DFT results

* zinc-blende InP (F-43m): perturbation theory (r2SCAN) electronic contribution to the dielectric constant as entered in AMSET 9.6
* Y2RuCd (P4/mmm): r2SCAN+rVV10 modulus of elasticity in shear 33 GPa, Young's modulus of elasticity 87 GPa
* ErMn2Si2 (I4/mmm), (116) surface plane: DFT-r2SCAN E_vac − E_F 3.9 eV
* Co9Ge4H2 (Fmm2), (010) surface plane: DFT-r2SCAN E_vac − E_F 4.6 eV
* MgCdSeS (Pna2_1): DFT-r2SCAN modulus of elasticity in shear 17 GPa, Young's modulus of elasticity 47 GPa
* NaSn4Se8 (R-3m): r2SCAN+rVV10 bulk modulus B_0 24 GPa
* LiNbO3-type FeScO3: r2SCAN+U, with HSE06's ε∞ highest phonon frequency at Γ with the non-analytical term correction 713 cm^-1
* ilmenite-type MnSnO3 (R-3): r2SCAN with the gap of HSE06, with independent particles thin-film extinction coefficient (k) at λ = 365 nm 0.06, film refractive index at 365 nm 2.13
* Mg2Cu3Si (P63/mmc): DFT-r2SCAN formation energy from the elements -0.2 eV/atom
* ZnHfN2 (P3m1): DFT-r2SCAN bulk modulus B_0 200 GPa
* Ba2Fe3F10 (P21/c): r2SCAN+U calculated density 4.92 g/cc, formation energy with respect to competing phases 0 meV atom⁻¹
* Zn4Se3S (I-42m), temperature: 600, bands: hse06, doping: 19: Boltzmann transport at a constant relaxation time (r2SCAN's bands fitted to HSE06's, with spin-orbit coupling) Seebeck coefficient at 600 K and an electron concentration of 10¹⁹ cm⁻³ in the constant relaxation time approximation -162 μV/K, conductivity mass of electrons (n = 10¹⁹ cm⁻³, T = 600 K) 0.18 m_0, electron Fermi-surface complexity factor (carrier density 10¹⁹ cm⁻³, T = 600 K) 0.9, maximum n-type power factor at 600 K (τ = 10 fs) 4.3 μW/(cm K²), maximum n-type power factor along the best axis at 600 K (τ = 10 fs) 4.3 μW/(cm K²), n-type PF_best/PF_worst at 600 K and the optimal doping for the best axis 1.0
* ZnInAsSe (Pmn2_1), temperature: 300, mass of: In, mass: 25.0: Boltzmann equation in r2SCAN, with In's mass set to 25 relative coherence contribution to the lattice thermal conductivity at 300 K (BTE, r2SCAN, one element's mass changed) 0.74 %, relative weight of four-phonon processes in the scattering of heat-conducting phonons at 300 K after changing the mass of one atomic species (r2SCAN Boltzmann transport) 13.3 %, mean free path above which phonons carry half of the heat at 300 K (Boltzmann transport equation, r²SCAN, altered mass for one element) 140.4 nm, κ_L along a at 300 K (BTE, r2SCAN, one element's mass modified) 11.02 W/mK, phonon thermal conductivity along the b axis at T = 300 K from r²SCAN Boltzmann transport calculations with the mass of one atomic species modified 12.16 W/mK, lattice thermal conductivity along the c axis at 300 K (BTE, r2SCAN, one element's mass modified) 10.63 W/mK
* strontium gallium tantalate (Sr2GaTaO6) (I4/m): Boltzmann equation in r2SCAN relative coherence contribution to the lattice thermal conductivity at 300 K (BTE, r2SCAN) 12.06 %, lattice thermal conductivity anisotropy ratio κ_max/κ_min at 300 K (BTE, r2SCAN) 1.23, r2SCAN phonon thermal conductivity κ_ph in the direction of poorest heat conduction at 300 K 4.20 W/mK, mean relative spectral width of the phonon modes at 300 K from Boltzmann transport theory at the r²SCAN level 3.02 %, average lattice thermal conductivity at 300 K from the Boltzmann transport equation with r2SCAN 4.52 W/mK
* MgBeTe2 (I-42d): r2SCAN+rVV10 formation energy from the elements -0.7 eV/atom
* Pd3Pb2Sb (P63/mmc), spin-orbit: if heavy: Ziman's formula (on r2SCAN's electron-phonon coupling, with PBEsol's spin-orbit correction) phonon-limited TCR at 300 K 0.342 % per K
* V4O7 (P-1), (001) surface: DFT-r2SCAN surface energy γ 1.1 J/m2
* CaTi2N3 (P-3m1): DFT-r2SCAN formation energy from the elements -1.7 eV/atom
* Lu2GeO5 (C2/c): DFT-HSE06 calculated E_g^dir 5.55 eV
* ilmenite-type manganese metagermanate (R-3): r2SCAN with independent particles and HSE06's gap, at 589 nm birefringence at 589 nm (if below the direct band gap) 0.022, index of refraction at λ = 589 nm (if hν is below the direct bandgap) 1.98
* Ti4V3Mn5 (Amm2), (111) surface plane: DFT-r2SCAN surface energy γ 2.4 J/m2
* BaSb (P-62m): DFT-HSE06 calculated bandgap 0.7 eV
* Mg3Au2Hg (P4/mmm): DFT-r2SCAN formation energy from the elements -0.5 eV/atom
* YGe2 (Cmmm): DFT-r2SCAN phonon-limited resistivity at 300 K along the most conductive direction (r2SCAN, with any spin-orbit correction) 44.30 μΩ cm
* hexagonal gallium(II) telluride: HSE06+D3 V/N 29 A^3/atom; vs measured: GaTe (C2/m): volume 29.94 Å³/atom (diffraction)
* cadmium silicon phosphide chalcopyrite: r2SCAN+rVV10 modulus of elasticity in shear 42 GPa, Young's modulus of elasticity 109 GPa
* SrAgIn4 (Cmcm), (010) surface: DFT-r2SCAN surface energy γ 0.6 J/m2
* Cd2AsI (I-42d), temperature: 300: DFT-r2SCAN lattice thermal conductivity along [001] at 300 K obtained by solving the BTE with r2SCAN force constants 0.62 W/mK, κ_L(isotopically pure)/κ_L(natural) − 1 (r2SCAN, 300 K) 0.12 %
* CdIn4Sb4Se (R3m): DFT-HSE06 calculated bandgap 0.3 eV
* BaPbSi2O6 (Cmcm): DFT-r2SCAN magnetization M 0.0 Bohr magnetons per atom
* BaBi3Fe3TiO12 (R3), (0001) surface plane: r2SCAN+U (remark: may be polar) surface energy γ 1.1 J/m2
* Cs3Bi4 (Immm): r2SCAN+rVV10 formation energy from the elements -0.4 eV/atom